Calculated properties

Ga1 In1 N2 (P3m1) was studied in HSE06, where its calculated band gap equals 1.14 eV. In experiments on In0.5Ga0.5N (alloy, wurtzite, P63mc), the band gap is 1.75 eV (film, 295 K, optical absorption). Ga2 S1 Se3 Tl2 (C2/c) was studied in r²SCAN, where its calculated band gap equals 1.82 eV. Within evGW0, beta-NaFeO2-type lithium gallium selenide is found to have a calculated band gap of 4.02 eV. In the lab, it shows a band gap of 3.34 eV (single crystal, 298 K). Al4 Ga1 N5 (I4̄) was studied in r²SCAN, where its calculated band gap equals 3.96 eV. Within HSE06, Ag1 Al1 S3 Te1 Zn2 (Pmn2₁) is found to have a calculated band gap of 2.81 eV. Within r²SCAN, Hf3Pd3Sb4 (I-43d) is found to have a calculated band gap of 0.81 eV. Within HSE06, Ca3Mg2As2Te2 (R-3m) is found to have a calculated band gap of 2.03 eV. Ag2 Mg1 S4 Si1 (I4̄2m) was studied in r²SCAN, where its calculated band gap equals 1.98 eV. Cu8 Gd1 Mg3 Sb1 Se12 Si4 Te3 (Pm) was studied in HSE06, where its calculated band gap equals 1.03 eV. Within QSGW, gallium trichloride (P2₁/c) is found to have a calculated band gap of 8.15 eV. Ni1 O12 Ti1 W3 (R3̄) was studied in HSE06, where its calculated band gap equals 4.07 eV. Within r2SCANh, AgPdO3 (Cmmm) is found to have a calculated band gap of 0.00 eV.